Computed values

- Al5As4Sb (space group I-4), Te substituting for Sb, 1 in 4: PBE lattice constant a 9.207 Å, lattice constant c 5.838 Å, mean distance from the doped site to its 4 nearest neighbours 2.747 Å, change in volume per atom -0.088 %
- Ag (space group Fm-3m): PBE (remark: doubtful) lattice constant a 4.145 Å, mean distance to the nearest neighbour 2.931 Å [measured: a = 4.09 Å (fcc, 300 K, derived from recommended density)]
- ZrGeTe (space group P4/nmm, No. 129): PBEsol lattice constant a 3.843 Å, lattice constant c 8.562 Å [measured: a = 3.83, c = 8.6 Å (diffraction)]
- HfTeF2 (space group P4/mmm, No. 123), Hf-site vanadium, 1 out of 8: PBEsol lattice constant a 4.096 Å, lattice constant c 5.482 Å, mean distance from the doped site to its 4 nearest neighbours 2.024 Å, change in volume per atom -1.618 %
- Be3ZnO4 (space group Amm2, No. 38), O-site F (next to 4 Be), 1 out of 16: PBE lattice constant a 2.789 Å, lattice constant b 6.919 Å, lattice constant c 7.394 Å, mean distance from the doped site to its 4 nearest neighbours 2.092 Å, change in volume per atom 3.196 %
- Zr3NbC4 (space group R-3m, No. 166): PBEsol lattice constant a 3.255 Å, lattice constant c 31.94 Å
- SnSi5Ge6 (space group C2, No. 5), Sn-site Ga, 1 out of 4: r²SCAN lattice constant a 12.56 Å, lattice constant b 5.626 Å, lattice constant c 7.925 Å, mean distance from the doped site to its 4 nearest neighbours 2.439 Å, change in volume per atom -0.953 %
- In2AlAs3 (space group Imm2, No. 44): PBEsol lattice constant a 4.204 Å, lattice constant b 12.59 Å, lattice constant c 5.935 Å, density 5.088 g/cm³, mean distance to the nearest neighbour 2.515 Å, shortest distance between two atoms 2.455 Å
- α-SnO (space group P4/nmm), N substituting for O, under +1.2% of biaxial strain in the (001) plane, 6.25% N: PBE+D3(BJ) lattice constant a 3.883 Å, lattice constant c 4.701 Å, mean distance from the doped site to its 4 nearest neighbours 2.189 Å, change in volume per atom -0.377 %
- HgInGaTe4 (space group I-4), Cd substituting for In, 1 in 5: r²SCAN lattice constant a 6.328 Å, lattice constant c 12.11 Å, mean distance from the doped site to its 4 nearest neighbours 2.827 Å, change in volume per atom -0.646 %
- B4N2AsP (space group P1, No. 1), N-site C (site 1 of 2), doped with 12.5% carbon: PBEsol lattice constant a 3.268 Å, lattice constant b 5.099 Å, lattice constant c 5.528 Å, mean distance from the doped site to its 3 nearest neighbours 1.554 Å, change in volume per atom 0.577 %
- GeSSe (space group P-3m1, No. 164), Ge-site Hf (next to 6 S), 1 out of 8: r2SCAN+D3(BJ) lattice constant a 3.534 Å, lattice constant c 12.05 Å, mean distance from the doped site to its 6 nearest neighbours 2.534 Å, change in volume per atom 2.001 %